Calculated properties

- SnO2 (space group Fd-3m, #227), -1.2% [110] uniaxial strain: SevenNet-0 (machine-learned potential) atomic volume 15 Å³/atom [measured: unstrained SnO2 (P42/mnm): volume = 11.91 Å³/atom (diffraction)]
- VPt2S2Se4 (space group P-3m1, #164), spins antiparallel between neighbouring (0001) planes: rev-vdW-DF2 atomic volume 20 Å³/atom